Simulation summary

crystal & space group & system & theory & remark & result & experiment \\
\hline
trigonal ordered SnS$_{1.2}$Se$_{0.8}$ & #164 & neutral vacant sulfur site (site 1 of 3), 45-atom cell & HSE06+D3(BJ) & - & calculated largest eigenvalue gap in the neighborhood of the Fermi level 1.252 eV; calculated energy of the lowest unoccupied state relative to the highest occupied state 1.252 eV & undoped SnS1.2Se0.8 (alloy, P-3m1): band gap = 1.71 eV (300 K, piezoreflectance) \\
wolframite-type GaTaO4 & P2/c & P substituting for Ga, 1 in 4 & HSE06 & - & calculated largest eigenvalue gap in the neighborhood of the Fermi level 2.716 eV; calculated energy of the lowest unoccupied state relative to the highest occupied state 2.716 eV & undoped GaTaO4 (P2/c): band gap = 4.61 eV (powder, diffuse reflectance) \\
MgCrO4 & C2/m & neutral O vacancy (site 2 of 5), 24-atom cell & LDA+U & - & calculated largest eigenvalue gap in the neighborhood of the Fermi level 1.566 eV; calculated energy of the lowest unoccupied state relative to the highest occupied state 1.566 eV & - \\
rhombohedral Cd$_2$Zn$_5$S$_5$Te$_2$ & #160 & substitutional arsenic impurity at the sulfur site (site 1 of 5), 1 in 15 & r²SCAN & doubtful & calculated largest eigenvalue gap in the neighborhood of the Fermi level 0.751 eV & - \\
rhombohedral double perovskite Ba$_2$BiTaO$_6$ & - & - & GAM & - & calculated largest eigenvalue gap in the neighborhood of the Fermi level 2.695 eV; calculated energy of the lowest unoccupied state relative to the highest occupied state 2.695 eV & Ba2BiTaO6 (R-3): band gap = 3.2 eV (film, 40 nm, optical absorption) \\
monoclinic aluminum niobate & - & substitutional hafnium impurity at the aluminum site, 1 in 6 & evGW0@r2SCAN & - & calculated largest eigenvalue gap in the neighborhood of the Fermi level 4.104 eV; calculated energy of the lowest unoccupied state relative to the highest occupied state 1.273 eV & - \\
InGa3P2Sb2 & C2 & Al substituting for In, 1 in 4 & r²SCAN & - & calculated largest eigenvalue gap in the neighborhood of the Fermi level 0.997 eV; calculated energy of the lowest unoccupied state relative to the highest occupied state 0.997 eV & - \\
monoclinic CuAl$_2$Se$_3$I & #8 & - & HSE06 & - & calculated largest eigenvalue gap in the neighborhood of the Fermi level 2.386 eV; calculated energy of the lowest unoccupied state relative to the highest occupied state 2.386 eV & - \\
Sr2YAsO6 & R-3 & Si substituting for As, 1 in 4 & PBEsol & - & calculated largest eigenvalue gap in the neighborhood of the Fermi level 3.637 eV; calculated energy of the lowest unoccupied state relative to the highest occupied state 0.000 eV & - \\
triclinic Rb$_4$CuSi$_2$O$_7$ & #2 & neutral oxygen interstitial, 28-atom cell & DSH & - & calculated largest eigenvalue gap in the neighborhood of the Fermi level 6.791 eV; calculated energy of the lowest unoccupied state relative to the highest occupied state 6.791 eV; total spin moment m$_s$ of the cell 2 μ_B; maximum spin magnetic moment on a single atom 0.864 μ_B & - \\
defect antifluorite Li$_6$CoO$_4$ & - & substitutional nitrogen impurity at the oxygen site, 1 in 16 & HSE06 & - & calculated largest eigenvalue gap in the neighborhood of the Fermi level 2.982 eV; calculated energy of the lowest unoccupied state relative to the highest occupied state 2.982 eV; total spin moment m$_s$ of the cell 13 μ_B; maximum spin magnetic moment on a single atom 2.797 μ_B & - \\
Si4Ge3Sn & C2 & Sb substituting for Sn, 1 in 6 & HSE06 & - & calculated largest eigenvalue gap in the neighborhood of the Fermi level 0.473 eV; calculated energy of the lowest unoccupied state relative to the highest occupied state 0.000 eV & - \\
orthorhombic La$_3$NbO$_7$ & #20 & substitutional tin impurity at the niobium site, 1 in 4 & HSE06 & - & calculated largest eigenvalue gap in the neighborhood of the Fermi level 2.918 eV; calculated energy of the lowest unoccupied state relative to the highest occupied state 1.944 eV; total spin moment m$_s$ of the cell 1 μ_B; maximum spin magnetic moment on a single atom 0.479 μ_B & undoped La3NbO7 (phase not stated): band gap = 3.9 eV (powder) \\
monoclinic Ga$_3$SiCN$_3$ & #6 & substitutional oxygen impurity at the nitrogen site (site 3 of 3), 1 in 12 & HSE06 & - & calculated largest eigenvalue gap in the neighborhood of the Fermi level 3.239 eV; calculated energy of the lowest unoccupied state relative to the highest occupied state 0.000 eV & - \\
Ge5Si7 & Pmm2 & Co substituting for Si (site 3 of 7), 1 in 28 & LC-ωPBE & doubtful: the cell isn't fully relaxed & calculated largest eigenvalue gap in the neighborhood of the Fermi level 0.513 eV; calculated energy of the lowest unoccupied state relative to the highest occupied state 0.000 eV; total spin moment m$_s$ of the cell 1 μ_B; maximum spin magnetic moment on a single atom 1.865 μ_B & - \\
monoclinic WAlO$_4$ & #12 & substitutional iridium impurity at the tungsten site, 1 in 6 & LDA & doubtful & calculated largest eigenvalue gap in the neighborhood of the Fermi level 0.674 eV & - \\
monoclinic scandium tantalate & #4 & substitutional nitrogen impurity at the oxygen site (site 4 of 4), 6.25% N & PBE0 & doubtful & calculated largest eigenvalue gap in the neighborhood of the Fermi level 3.351 eV & - \\
triclinic In$_3$Ga$_5$Se$_4$S$_4$ & #1 & neutral oxygen interstitial defect, 32-atom cell & SCAN0 & - & calculated largest eigenvalue gap in the neighborhood of the Fermi level 2.699 eV; calculated energy of the lowest unoccupied state relative to the highest occupied state 2.699 eV & - \\
h-boron nitride & #194 & substitutional zinc impurity at the boron site, 1 in 24 & rVV10 & - & calculated largest eigenvalue gap in the neighborhood of the Fermi level 3.188 eV; calculated energy of the lowest unoccupied state relative to the highest occupied state 0.000 eV & undoped BN (h-BN, P63/mmc): band gap = 6.1 eV \\
tetragonal perovskite strontium hafnate & - & - & r2SCAN+rVV10 & - & calculated largest eigenvalue gap in the neighborhood of the Fermi level 4.641 eV; calculated energy of the lowest unoccupied state relative to the highest occupied state 4.641 eV & SrHfO3 (cubic perovskite, Pm-3m): band gap = 6.1 eV \\
hexagonal LaH3O3 & P63/m & neutral O vacancy, 28-atom cell & r2SCANh & - & calculated largest eigenvalue gap in the neighborhood of the Fermi level 4.718 eV; calculated energy of the lowest unoccupied state relative to the highest occupied state 4.718 eV & - \\
sillimanite (Al$_2$SiO$_5$) & - & substitutional bismuth impurity at the aluminum site (4-fold site), 1 in 16 & HISS & doubtful: the cell isn't fully relaxed & calculated largest eigenvalue gap in the neighborhood of the Fermi level 5.727 eV; calculated energy of the lowest unoccupied state relative to the highest occupied state 5.727 eV & undoped Al2SiO5 (Pnma): band gap = 9.1 eV (single crystal, XPS valence edge plus core-level electron energy loss onset) \\
rhombohedral In$_4$Al$_2$P$_3$As$_3$ & #146 & substitutional zinc impurity at the aluminum site (site 2 of 2), 1 in 4 & PBEsol & - & calculated largest eigenvalue gap in the neighborhood of the Fermi level 0.556 eV; calculated energy of the lowest unoccupied state relative to the highest occupied state 0.000 eV & - \\
trigonal MgCdZn$_4$Te$_6$ & #156 & neutral vacant tellurium site (site 1 of 6), 48-atom cell & optB86b-vdW & - & calculated largest eigenvalue gap in the neighborhood of the Fermi level 0.765 eV; calculated energy of the lowest unoccupied state relative to the highest occupied state 0.765 eV & - \\